1. SbN9 (R-3): PET-OMat-S+D3(BJ) (machine-learned potential) frequency of the lowest Γ-point optical mode (negative values denote imaginary frequencies) 64.09 cm-1
2. MgCrBr6 (R-3): LDA (remark: doubtful: it includes the strain energy of another functional's geometry) ΔE_f -1.14 eV per atom
3. In2Ga2P3Sb (Cmm2): PET-OMAD-S (machine-learned potential) V/N 24.7 Å³/atom
4. rock salt AgI: r2SCAN V/N 28.7 Å³/atom; vs experiment: AgI (P6mm): volume 34.45 Å³/atom (diffraction)
5. ordered GaSi0.25Ge0.75Te (Cm): vdW-DF alloy formation enthalpy from the R-3m parent compounds GaGeTe and GaSiTe 3.723 meV per atom
6. ordered HgS0.2Se0.8 (I4/mmm): TM ΔE_f -0.08 eV per atom
7. Hf3Si2 (P4/mbm), (110) in-plane biaxial strain of -1%: HSE03 calculated bandgap 0.00 eV
8. ScHf3Zr2 (P-62m): r2SCAN+SOC ΔE_f -0.02 eV per atom
9. W2MoGeC4 (P3m1), +1% biaxial strain in the (11-20) plane: mBEEF electronic DOS in a window of about ±0.2 eV centered on the Fermi energy 0.483 states/eV per atom
10. ScZrSi2As2 (P4mm): PBEsol V/N 17.7 Å³/atom
11. TaGaSeCl4 (C2), -3% axial strain in the [100] direction: r2SCAN+rVV10 largest Cl–ligand distance in the first coordination shell 2.356 Å, average strain perpendicular to the loading direction 1.132 %
12. HfNb3CN3 (Pm-3m): HSE06 (remark: doubtful: it includes the strain energy of another functional's geometry) ΔE_f -1.21 eV per atom
13. V3S5Se (P3m1): rVV10 (remark: without LO-TO splitting) top zone-centre optical mode 401 cm-1
14. pyrite-type GeO2: HISS highest Γ-point phonon frequency of the simulation cell 768.7 cm-1
15. CdZn2In2O6 (R3m), (11-20) in-plane biaxial strain of -1.5%: r2SCAN strain energy E_s 3.233 meV per atom, half-trace of the in-plane stress tensor (compression negative) -2.536 GPa
16. SrHfAu2 (P4/mmm): WC (remark: doubtful) mean Fermi velocity ⟨v_F⟩ 3.781 10⁵ m/s